Computed values

HSE06 hybrid DFT run on Cd2 S1 Se2 Sn1 (P3m1, trigonal), cell parameters taken from Cd2ZnSSe2 finished: calculated direct band gap = 1.411 eV
SOGGA11-X run on As1 Co2 O2 Sb1 (P21, monoclinic) finished: calculated direct band gap = 3.888 eV
DFT-LDA run on Al2 B1 Ga1 P4 (R3m, rhombohedral), cell parameters taken from GaAl2BAs4 finished: calculated direct band gap = 0.774 eV
RS-DDH run on In1 N4 Sc1 Y2 (Cmmm, orthorhombic), -1% [010] uniaxial strain finished: calculated direct band gap = 1.588 eV
mBEEF run on Mg2 Se1 Te1 (P3m1, trigonal), at 6 GPa finished: calculated direct band gap = 3.038 eV
RS-DDH run on In5Ga2P5As2 (R3m), +1.5% biaxial strain in the (0001) plane, other dimensions held finished: calculated direct band gap = 0.586 eV
HISS run on Na2In2OSe3 (C2) finished: calculated direct band gap = 2.721 eV, VRH shear modulus G = 11.35 GPa, polycrystalline Young's modulus (Hill) = 30.60 GPa, Poisson's ratio ν_H in the Hill approximation = 0.348, polycrystalline longitudinal elastic wave velocity v_l = 3.366 km/s, transverse elastic wave velocity in the polycrystal = 1.626 km/s
B1WC run on Al1 In4 P4 Sb1 (R3m, rhombohedral) finished: calculated direct band gap = 0.933 eV
HSE06 hybrid DFT run on Nb1 S4 Tl3 (I-43m, cubic) finished: calculated direct band gap = 3.277 eV; vs expt.: band gap = 2.58 eV
r2SCAN meta-GGA run on Ag2 Au1 Rb1 S2 (C2/m, monoclinic), +1.6% (010) biaxial strain, out-of-plane dimension fixed finished: calculated direct band gap = 2.367 eV
r2SCAN+D3(BJ) run on Ca2 Ge1 I6 (R-3m, rhombohedral) finished: calculated direct band gap = 2.516 eV
PBEsol+D3(BJ) run on As1 Cd1 Cs1 (P4/nmm, tetragonal) (remark: doubtful: the gap is so narrow that the bands may be crossed or inverted) finished: calculated direct band gap = 0.224 eV
TASK run on germania (Ima2, orthorhombic) finished: calculated direct band gap = 5.800 eV; vs expt.: GeO2 (rutile, P42/mnm): band gap = 4.68 eV (10 K, optical absorption)
DD-RSH-CAM run on Ga2Al3P2Sb3 (R3m), at 6 GPa finished: calculated direct band gap = 1.109 eV
optB88-vdW run on Ba1 O3 (Aea2, orthorhombic), at 2.5 GPa finished: calculated direct band gap = 2.267 eV
GW (G0W0 from HSE06) run on Al3 Ga1 N4 (Amm2, orthorhombic), -1% [100] uniaxial strain finished: calculated direct band gap = 5.056 eV; vs expt.: Al0.75Ga0.25N (alloy, wurtzite, P63mc): band gap = 5.25 eV (film, 300 K, deep-UV photoluminescence)
GW (G0W0 from r2SCAN) run on Al1 B2 Ga1 In1 N5 (Cm, monoclinic) finished: calculated direct band gap = 3.310 eV
HSE06 hybrid DFT run on F1 H2 Na3 (Immm, orthorhombic) finished: calculated direct band gap = 6.187 eV, harmonic mean of the directional hole effective masses = 1.574 m0, VRH shear modulus G = 23.64 GPa, polycrystalline Young's modulus (Hill) = 56.39 GPa, Poisson's ratio ν_H in the Hill approximation = 0.193, polycrystalline longitudinal elastic wave velocity v_l = 5.765 km/s
DFT-LDA run on 2H-zinc sulphide, -1.2% [11-20] uniaxial strain finished: calculated direct band gap = 1.923 eV; vs expt.: unstrained ZnS (2H, P63mc): band gap = 3.91 eV (2 K, gap at Gamma)
HISS run on Mg1 S2 Zn1 (I-42d, tetragonal), +3% [110] uniaxial strain finished: calculated direct band gap = 4.376 eV, strain energy per atom = 4.185 meV/atom, applied uniaxial stress (σ > 0 for tension) = 2.112 GPa
r2SCAN meta-GGA run on Cs1 K1 Rb2 S2 (P-4m2, tetragonal), +2.4% [100] uniaxial strain finished: calculated direct band gap = 2.391 eV
DFT-LDA run on Lu1 N2 O1 Ta1 (Pmc21, orthorhombic) finished: calculated direct band gap = 1.988 eV
evGW0@r2SCAN run on Na1 S2 Sc1 (P-3m1, trigonal) finished: calculated direct band gap = 4.718 eV
HSE12 run on As1 In1 Li1 (P-3m1, trigonal) finished: calculated direct band gap = 0.696 eV
HSE06+D3(BJ) run on Br4 Cl1 I1 Zr2 (Pm, monoclinic) finished: calculated direct band gap = 0.972 eV
vdW-DF3-opt1 run on XeF2 (I4/mmm), at 2 GPa finished: calculated direct band gap = 2.203 eV
DFT-LDA run on Cd1 S4 Zn3 (R3m, rhombohedral), at 3 GPa finished: calculated direct band gap = 1.524 eV; vs expt.: Cd0.25Zn0.75S (alloy, P63mc): band gap = 3.2 eV (film, optical absorption)
HSE06 hybrid DFT run on Cs2 H6 Na1 Sc1 (Fm-3m, cubic) finished: calculated direct band gap = 4.222 eV, harmonic mean of the directional hole effective masses = 1.645 m0
HSE06 hybrid DFT run on Al1 Ca1 H6 Na1 (F-43m, cubic) finished: calculated direct band gap = 3.208 eV, harmonic mean of the directional hole effective masses = 0.542 m0
TASK run on Cs2 S3 Te1 Y2 (P3m1, trigonal), (0001)-plane biaxial strain: -3% finished: calculated direct band gap = 2.658 eV
rMGGAC run on yttrium niobate (I41/amd, tetragonal), shear strain of +1.5% between the [100] and [001] directions finished: calculated direct band gap = 4.753 eV; vs expt.: unstrained YNbO4 (monoclinic fergusonite, C2/c): band gap = 4.55 eV (powder, UV-vis diffuse reflectance)
HISS+SOC run on cadmium pyrotantalate (Fd-3m, cubic) finished: calculated direct band gap = 4.841 eV